{"formula": "trigonal Ge2Si", "sg": "P-3m1, #164", "xc": "HSE06", "computed widest gap near the Fermi level [eV]": 0.975, "computed gap between filled and empty levels [eV]": 0.975}
{"formula": "AgCu2PS4", "sg": "Pmn21", "case": "Ni substituting for Ag, 1 in 4", "xc": "HSE12s", "computed widest gap near the Fermi level [eV]": 2.292, "computed gap between filled and empty levels [eV]": 2.292, "net spin moment of the cell [μB]": 1, "largest spin moment on one atom [μB]": 0.961}
{"formula": "monoclinic ZnC4H4O4", "sg": "C2, #5", "case": "neutral vacant O site (site 2 of 2), 52-site supercell", "xc": "r2SCAN", "remark": "doubtful: the cell isn't fully relaxed", "computed widest gap near the Fermi level [eV]": 3.362, "computed gap between filled and empty levels [eV]": 3.362}
{"formula": "K2As3", "sg": "Fmmm", "case": "neutral K vacancy (8-fold site), 30-atom cell", "xc": "HSE06", "computed widest gap near the Fermi level [eV]": 0.858, "computed gap between filled and empty levels [eV]": 0.000}
{"formula": "trigonal barium calcium sulfide (Ba2CaS3)", "sg": "P-3m1, #164", "xc": "HSE06", "computed widest gap near the Fermi level [eV]": 3.082, "computed gap between filled and empty levels [eV]": 3.082}
{"formula": "orthorhombic magnesium metasilicate perovskite", "case": "Cd at the Mg position, sublattice concentration 1/8", "xc": "CAM-B3LYP", "computed widest gap near the Fermi level [eV]": 10.81, "computed gap between filled and empty levels [eV]": 10.81, "expt.": "undoped MgSiO3 (enstatite, Pbca): band gap 8.8 eV (300 K, normal-incidence specular reflectance)"}
{"formula": "SrSnO3", "sg": "Imma", "case": "Ce substituting for Sr, 25% Ce", "xc": "DD-RSH-CAM", "remark": "doubtful: the moment doesn't fit the electron count, so bands are partly filled on this k-mesh", "computed widest gap near the Fermi level [eV]": 2.849, "computed gap between filled and empty levels [eV]": 0.000, "net spin moment of the cell [μB]": 1, "largest spin moment on one atom [μB]": 0.986, "expt.": "undoped SrSnO3 (orthorhombic perovskite, Pnma): band gap 4.27 eV (indirect)"}
{"formula": "monoclinic Al6P3As2Sb", "sg": "Pm, #6", "case": "Pb at the Al position (site 6 of 6), sublattice concentration 1/12", "xc": "HSE06", "remark": "doubtful: a missing or small moment may come from starting with too little spin, or none", "computed widest gap near the Fermi level [eV]": 0.341, "computed gap between filled and empty levels [eV]": 0.000, "net spin moment of the cell [μB]": 0.000, "largest spin moment on one atom [μB]": 0.000}
{"formula": "ST12 germanium", "case": "substitutional Ta impurity (site 2 of 2), with 4.17% tantalum", "xc": "HSE06", "computed widest gap near the Fermi level [eV]": 0.270, "computed gap between filled and empty levels [eV]": 0.000}
{"formula": "orthorhombic TiI2O7", "sg": "Cmc2_1, #36", "case": "neutral native I interstitial, 40-site supercell", "xc": "HSE06", "remark": "doubtful: the cells may differ in a second way, such as a distortion that only some of them made, so their differences needn't come from the stated change", "computed widest gap near the Fermi level [eV]": 2.232}
{"formula": "monoclinic barium strontium calcium telluride (Ba2SrCaTe4)", "sg": "P2/m, #10", "case": "Bi at the Te position (next to 3 Ba, 2 Ca and 1 Sr), sublattice concentration 1/16", "xc": "HSEsol", "computed widest gap near the Fermi level [eV]": 0.915, "computed gap between filled and empty levels [eV]": 0.646, "net spin moment of the cell [μB]": 1, "largest spin moment on one atom [μB]": 0.488}
{"formula": "FeAsO4", "sg": "P-1", "xc": "HSE06", "computed widest gap near the Fermi level [eV]": 4.143, "computed gap between filled and empty levels [eV]": 4.143, "largest spin moment on one atom [μB]": 4.076, "expt.": "FeAsO4 (P21/c): ordered moment 4.01 μB (for Fe, 4.2 K, time-of-flight neutron powder diffraction)"}
{"formula": "rhombohedral strontium zinc platinum oxide (Sr3ZnPtO6)", "sg": "R-3c, #167", "case": "Ga at the Zn position, sublattice concentration 1/4", "xc": "PBEsol", "computed widest gap near the Fermi level [eV]": 2.417, "computed gap between filled and empty levels [eV]": 0.000}
{"formula": "monoclinic iridium diphosphide (IrP2)", "sg": "P2_1/c, #14", "xc": "mBEEF", "computed widest gap near the Fermi level [eV]": 0.799, "computed gap between filled and empty levels [eV]": 0.799, "expt.": "optical gap 1.0 eV (arsenopyrite, powder, 295 K, approximate, diffuse reflectance)"}
{"formula": "chalcopyrite zinc germanium arsenide", "xc": "GW (G0W0@HSE06)", "computed widest gap near the Fermi level [eV]": 1.175, "computed gap between filled and empty levels [eV]": 1.175, "expt.": "band gap 1.15 eV"}
{"formula": "monoclinic magnesium zirconium titanium nitride (Mg2ZrTiN4)", "sg": "P2/m, #10", "case": "Sc at the Zr position, sublattice concentration 1/4", "xc": "r2SCAN", "computed widest gap near the Fermi level [eV]": 1.007, "computed gap between filled and empty levels [eV]": 0.000}
{"formula": "monoclinic Cd2SSe", "sg": "Cm, #8", "case": "neutral S-on-Se antisite (site 2 of 2), 32-site supercell", "xc": "r2SCAN+D4", "computed widest gap near the Fermi level [eV]": 1.331, "computed gap between filled and empty levels [eV]": 1.331}
{"formula": "tetragonal Y2VPO8", "sg": "I-4m2, #119", "case": "F at the O position (next to 1 P), sublattice concentration 1/24", "xc": "r2SCAN", "computed widest gap near the Fermi level [eV]": 3.125, "computed gap between filled and empty levels [eV]": 0.066}
{"formula": "rhombohedral ScCuO2", "case": "Hf at the Cu position, sublattice concentration 1/7", "xc": "B1WC", "computed widest gap near the Fermi level [eV]": 1.216, "computed gap between filled and empty levels [eV]": 0.000, "net spin moment of the cell [μB]": 1, "largest spin moment on one atom [μB]": 0.397, "expt.": "undoped ScCuO2 (3-layer polytype, R-3m): optical gap 3.88 eV (powder, UV-vis absorption spectra)"}
{"formula": "W3MoSeTe7", "sg": "P3m1", "case": "Bi substituting for Te (site 3 of 7), 1 in 21", "xc": "HSE06", "computed widest gap near the Fermi level [eV]": 0.533, "computed gap between filled and empty levels [eV]": 0.000, "largest spin moment on one atom [μB]": 0.123}
{"formula": "RbLiZnO2", "sg": "C2/m", "xc": "HSE06", "computed widest gap near the Fermi level [eV]": 3.813, "computed gap between filled and empty levels [eV]": 3.813}
{"formula": "monoclinic barium bismuth niobium oxide (Ba2BiNbO6)", "sg": "C2/c, #15", "xc": "HSE06", "computed widest gap near the Fermi level [eV]": 3.294, "computed gap between filled and empty levels [eV]": 3.294, "expt.": "Ba2BiNbO6 (double perovskite, R-3): band gap 2.8 eV (film, 300 K, UV-vis-NIR absorption)"}
{"formula": "triclinic H3Sn2PCO3Cl2", "sg": "P-1, #2", "xc": "HISS", "computed widest gap near the Fermi level [eV]": 4.575, "computed gap between filled and empty levels [eV]": 4.575}
{"formula": "monoclinic NaZnSO4F", "sg": "C2/c, #15", "xc": "PBEsol", "computed widest gap near the Fermi level [eV]": 4.445, "computed gap between filled and empty levels [eV]": 4.445}